crystal, symmetry, case, functional, remark, result, observed
SnTe, R-3m, (0001) in-plane biaxial strain of +0.75%, optB88-vdW, -, lowest q = 0 optical phonon frequency ν_opt (minus sign if imaginary) 39.34 cm-1, -
HfAg5, P4/mmm, "biaxially strained by +2% in the (001) plane, cell otherwise fixed", MACE-MPA-0 (machine-learned potential), -, lowest q = 0 optical phonon frequency ν_opt (minus sign if imaginary) 49.59 cm-1, -
Ga4Sb3As, R3m, -, DFT (PBEsol), -, electronic DOS in a window of about ±0.2 eV centered on the Fermi energy 0.038 states/eV per atom, -
Cu2ZnGeTe2S2, Fmm2, -, hybrid DFT (HSE06), -, mean atomic volume 23.0 Å³ per atom, -
YPd3Al2, P6/mmm, -, optB88-vdW, -, electronic DOS in a window of about ±0.2 eV centered on the Fermi energy 0.532 states/eV per atom, -
SnGe5Si2, Amm2, -, vdW-DF2, -, mean atomic volume 26.6 Å³ per atom, -
polar orthorhombic ZrO2, -, (010) in-plane biaxial strain of +0.5%, DSH, -, calculated band gap Eg 6.47 eV, unstrained ZrO2 (phase not stated): band gap = 5.8 eV (indirect)
MnCu2Al3, Cmmm, -, HISS, doubtful: it relaxed to a cell whose proportions differ from the given one's by over 8%, mean atomic volume 14.1 Å³ per atom, -
BaMgOPo, P63mc, -, HISS+SOC, -, calculated Eg^dir 2.046 eV, -
SnPb3S3Se, Pmmm, -, DFT (r2SCAN), -, Γ-point frequency of the computational cell's topmost phonon branch 205.1 cm-1, -
BaCaZnIn, F-43m, -, DFT (PBEsol), -, formation energy -0.29 eV per atom, -
SrO, P63/mmc, started as wurtzite, hybrid DFT (HSE06), -, calculated band gap Eg 3.93 eV, SrO (Fm-3m): band gap = 5.7 eV
I, P2/c, (001) in-plane biaxial strain of +2%, DFT (LDA), -, calculated Eg^dir 0.891 eV, unstrained I (Cmce): band gap = 1.3 eV
YLu2ScO6, P1, -, DFT (PBEsol), -, electron effective mass 0.48 m_0, -
Al4NP2As, Cm, on the lattice of Ga4NP2As, DFT (r2SCAN), -, calculated band gap Eg 0.67 eV, -
KNaZn2P2, P4mm, -, DFT (r2SCAN), -, electron effective mass 0.25 m_0, -